r2SCAN+D3(BJ) predicts that HfMoS3Te (space group P3m1) (at 4 GPa) has a cell parameter a of 3.312 Å, a length of lattice vector c of 12.46 Å, a mass density of 6.990 g/cm^3 and a mean NN distance of 2.515 Å.
DFT-r2SCAN predicts that Al3Rh2Ti (space group P4/mmm) has a cell parameter a of 2.942 Å, a length of lattice vector c of 9.837 Å, a mass density of 6.525 g/cm^3, a mean NN distance of 2.611 Å and a mean nearest-neighbour (NN) distance of titanium for a coordination number of 12 of 2.859 Å.
r2SCAN+D3(BJ) gives B2C8HgN8 (space group P-3m1) a cell parameter a of 7.819 Å, a length of lattice vector c of 5.894 Å, a mass density of 2.290 g/cm^3, a mean NN distance of 1.259 Å and a mean nearest-neighbour distance of C of 1.150 Å. As measured, it has a = 7.817, c = 6.017 Å.
DFT-r2SCAN gives NiSn2 (space group Fm-3m) a cell parameter a of 6.231 Å, a mass density of 8.130 g/cm^3, a mean NN distance of 2.698 Å and a mean nearest-neighbour (NN) distance of tin for a coordination number of 4 of 2.698 Å.
DFT-r2SCAN gives Pb4CGe3 (space group P-4m2) (-1.5% biaxial strain in the (001) plane) a cell parameter a of 4.228 Å, a length of lattice vector c of 12.52 Å, a mass density of 7.856 g/cm^3, a mean NN distance of 2.594 Å, a shortest center-to-vertex distance in the C coordination polyhedron of 2.433 Å and a longest C–neighbour distance in the first coordination sphere of 2.433 Å.
DFT-HSE06 gives LiTe2V (space group P63/mmc) (ε_biax = +2% in the (0001) plane) a cell parameter a of 3.722 Å, a length of lattice vector c of 14.41 Å, a mass density of 6.014 g/cm^3, a mean NN distance of 2.757 Å, a shortest center-to-vertex distance in the Te coordination polyhedron of 2.708 Å and a longest Te–neighbour distance in the first coordination sphere of 2.905 Å.
DFT-r2SCAN gives CCo2RuSc (space group P4/mmm) a cell parameter a of 3.836 Å, a length of lattice vector c of 4.023 Å, a mass density of 7.738 g/cm^3, a mean NN distance of 2.096 Å and a mean nearest-neighbour (NN) distance of scandium for a coordination number of 12 of 2.757 Å.
DFT-r2SCAN gives BGa3P3Sb (space group Amm2) a cell parameter a of 3.819 Å, a unit-cell edge length b of 7.607 Å, a length of lattice vector c of 10.87 Å, a mass density of 4.571 g/cm^3 and a mean NN distance of 2.208 Å.